DFT results

## In2NAs in P-4m2
PBEsol results
volume: 21.1 Å³ per atom

## rock-salt cadmium oxide, at 2 GPa
PBEsol results
volume: 12.7 Å³ per atom
measured: CdO (Fm-3m) at ambient pressure: volume 12.94 Å³/atom (diffraction)

## CuGaS2 in R-3m
PBEsol results
hole mass (harmonic mean over directions): 0.603 m_e
shear modulus (Hill average): 19.24 GPa
Young's modulus (Hill average): 53.29 GPa
elastic constant C11: 103.3 GPa
elastic constant C12: 37.64 GPa
measured: CuGaS2 (phase not stated): hole mass 0.69 m_e (average)

## delafossite copper indium oxide in R-3m
PBE results
formation energy: -1.11 eV per atom